| compound | space group | case | method | remark | result | experiment |
|---|---|---|---|---|---|---|
| AgAlCd2Te4 | I-42m | at 1.5 gigapascals | r²SCAN+D3(BJ)-ATM | - | mean high-frequency relative permittivity 7.517; zero-frequency electronic refractive index (directional average) 2.742 | - |
| Mg3S2Se2Te2Zn3 | Cm | - | PET-MAD-S 1.6 (machine-learned potential) | - | volume 25.3 A^3/atom | - |
| Sn4SSe2Te | C2/m | - | LDA | doubtful: it includes the strain energy of another functional's geometry | formation energy -0.40 eV atom⁻¹ | - |
| h-BN | P63/mmc | +3.6% uniaxial strain along [1-100] | HSE06 | - | theoretical lowest direct bandgap 5.761 eV | BN (hexagonal layered, P63/mmc): smallest direct gap 6.36 eV (film, 300 K, photocurrent excitation spectroscopy) |